At the HSE06+D3 level, C2H4P4 [Cc] shows a calculated band gap of 3.10 eV. At the HSE06 level, Mg2PbCl6 [P-31m] ((0001) plane strained biaxially by +3%, remaining dimensions unchanged) shows a calculated band gap of 5.16 eV. According to r²SCAN+rVV10, Sc4RhAu2Ga [R-3m] has a calculated band gap of 0.00 eV. According to HSE06, Cu4InSn2Sb [I4/mmm] has a calculated band gap of 0.00 eV. According to N12-SX, α-WCl6 has a calculated band gap of 2.89 eV. According to MS-B86bl, Sr4Zn8SnGeSi6 [I-42m] (7.5 GPa) has a calculated band gap of 0.00 eV. At the HSE06 level, Nb4W2Si3Ge [Amm2] shows a calculated band gap of 0.00 eV. According to PBEsol, HfSi2O6 [C222] has a calculated band gap of 4.96 eV. At the LDA level, Al2Mo5 [R-3m] shows a calculated band gap of 0.00 eV. At the MS2 level, Hf3InN [Pm-3m] shows a calculated band gap of 0.00 eV. According to AM05, Rh2Ni7 [Fmmm] has a calculated band gap of 0.00 eV. At the HSEsol level, CoNi3In2 [Cm] shows a calculated band gap of 0.00 eV. According to N12-SX, LaClAt2 [R3m] (+1% biaxial strain in the (0001) plane) has a calculated band gap of 2.79 eV. Measurements on unstrained CdIn2Se4 (α, P-42m) find a band gap of 1.55 eV (indirect, photoconductivity). According to r2SCAN, CdIn2Se4 [P-42m] (lattice fixed to that of MgIn2Se4) has a calculated band gap of 1.38 eV. At the PBEsol+DMFT level, HfZrVSe6 [R3] (on the lattice of HfZrTaSe6) shows a calculated band gap of 0.00 eV. In experiments on HgI (I4/mmm), the band gap is 2.37 eV (at 300 K, by optical absorption, on a single crystal). According to GW (G0W0 from r²SCAN), HgI [I4/mmm] has a calculated band gap of 2.99 eV. At the GW (G0W0 from r²SCAN) level, Ca2Ti2S3O3 [Fmm2] shows a calculated band gap of 1.84 eV. At the HSE06+D3(BJ) level, C10H12Cl2AgN4O2 [P-1] (remark: doubtful: a missing or small moment may come from starting with too little spin, or none) shows a calculated band gap of 0.00 eV. At the HSE03 level, WMn4Al [F-43m] shows a calculated band gap of 0.00 eV. According to vdW-DF-cx, Cs2LuScSe4 [R-3m] has a calculated band gap of 1.52 eV. At the GW (G0W0 from PBE) level, C18H10Cl2 [P-1] (4 GPa) shows a calculated band gap of 2.02 eV. According to PBE0, La3Cu3Sb4 [I-43d] has a calculated band gap of 1.15 eV. At the SCAN level, PbCd2SSe2 [Cm] (on the lattice of HgCd2SSe2) shows a calculated band gap of 1.60 eV. According to r2SCAN, NiGeO3 [R-3] (R-3 configuration, 62% heteroatomic pairs) (remark: not the ground state) has a calculated band gap of 0.19 eV. According to PBE0, K2Cu2STe [Amm2] (lattice fixed to that of Rb2Cu2STe) has a calculated band gap of 3.14 eV. At the HSE12s level, TaW5 [C2/m] shows a calculated band gap of 0.00 eV. At the HSEsol level, Tc3Si2Te6 [P-31c] (lattice fixed to that of Mn3Si2Te6) (remark: doubtful: a missing or small moment may come from starting with too little spin, or none) shows a calculated band gap of 0.00 eV. In experiments on unstrained NbTe2 (phase not stated), the band gap is 0 eV (metallic, no gap). According to HSE06+D3(BJ), NbTe2 [P6_3/mmc] (+1% biaxial strain parallel to (0001)) has a calculated band gap of 0.00 eV. At the PBEsol level, Ti6PtAl2 [P-62m] (lattice fixed to that of Hf6PtAl2) shows a calculated band gap of 0.00 eV. According to HSE06, Co3Cu7 [Cm] (lattice fixed to that of Rh3Cu7) has a calculated band gap of 0.00 eV. At the BEEF-vdW level, CrPt [Pmma] ((001) plane strained biaxially by -3%, remaining dimensions unchanged) shows a calculated band gap of 0.00 eV. At the HSE06 level, BeCdHg4Zn2Te8 [Cm] shows a calculated band gap of 0.78 eV.